DFT results

## gallium telluride (Ga₂Te₅) in I4/m, #87, (100) face, t_film = 11.8 Å
HSE06@PBE results
calculated band gap: 1.71 eV
expt.: Ga2Te5 (I4/m): smallest direct gap = 1.36 eV (film, optical absorption corrected for scattering)

## Cd₂AsPSe₆ in R3, #146, two-dimensional crystal, 2 monolayers
HSE06@PBE results
calculated band gap: 1.79 eV

## Cd₃SSeTe in Cm, #8, (010) face, t_film = 8.7 Å
GLLB-SC results
calculated band gap: 2.76 eV

## Si₄Ge₃C in P3m1, #156
r²SCAN results
calculated band gap: 0.00 eV

## ordered MoS₀.₇₅Te₀.₅Se₀.₇₅ in Pm, #6
GW (G0W0@PBE) results
calculated band gap: 1.02 eV

## platinum nickel germanide (PtNiGe) in Pmmn, #59, (100) face, t_film = 4.2 Å
PBEsol results
calculated band gap: 0.00 eV

## GeSe₂ in Fdd2, #43, (100) face, t_film = 9.8 Å
HSE06@PBE results
calculated band gap: 1.88 eV
expt.: bulk GeSe2 (amorphous): optical gap = 2.24 eV (298 K, approximate)

## lithium silver chloride (Li₃AgCl₄) in Pm3̄m, #221
PW91 results
calculated band gap: 1.69 eV